| crystal | space group | system | method | remark | highest phonon wavenumber at q = 0 (without LO–TO splitting) [cm-1] | observed |
|---|---|---|---|---|---|---|
| MgMnC2O6 | R-3, #148 | -1.5% biaxial strain in the (10-10) plane, other dimensions held | DFT (r2SCAN) | without LO-TO splitting | 1460 | - |
| FrOsF6 | R-3m, #166 | -1% biaxial strain in the (10-10) plane | DFT (r2SCAN) | without LO-TO splitting | 676 | - |
| Fe2Pt | Cmmm, #65 | - | MACE-MPA-0 (machine-learned potential) | without LO-TO splitting | 216 | - |
| NiRhAl2 | R3m, #160 | - | DFT (r2SCAN) | without LO-TO splitting | 389 | - |
| MgPb3S4 | P3m1, #156 | - | vdW-DF-cx | without LO-TO splitting | 320 | - |
| NiPt4Al5 | P4/mmm, #123 | - | PET-OMat-S (machine-learned potential) | without LO-TO splitting | 357 | - |
| MnNi5 | P-6m2 | - | DFT (r2SCAN) | without LO-TO splitting | 296 | - |
| Cd4SbAsBr2 | I-4, #82 | - | hybrid DFT (HSE06) | without LO-TO splitting | 232 | - |
| KTl2AlF6 | Fm-3m, #225 | - | hybrid DFT (HSE06) | without LO-TO splitting | 560 | - |
| Ti4ZnInN2 | P-6m2, #187 | -1% uniaxial strain along [1-100] | DFT (PBEsol) | without LO-TO splitting | 624 | - |
| CoNiAgAl | Pmm2, #25 | - | PET-OMat-S (machine-learned potential) | without LO-TO splitting | 300 | - |
| HP1-SiS2 | - | at 8 GPa | rVV10 | without LO-TO splitting | 592 | SiS2 (bulk chain structure of edge-sharing tetrahedra, Ibam) at ambient pressure: highest zone-centre phonon = 630 cm⁻¹ (Raman) |
| Mg3Sn3S4Se2 | P3m1 | - | DFT (r2SCAN) | without LO-TO splitting | 334 | - |
| In3P2As | C2/m, #12 | - | DFT (PBEsol) | without LO-TO splitting | 439 | - |
| WAg2Cu | P4/mmm, #123 | - | EAM (force field) | without LO-TO splitting | 193 | - |
| Co2WSi6 | C222, #21 | - | DFT (r2SCAN) | without LO-TO splitting | 449 | - |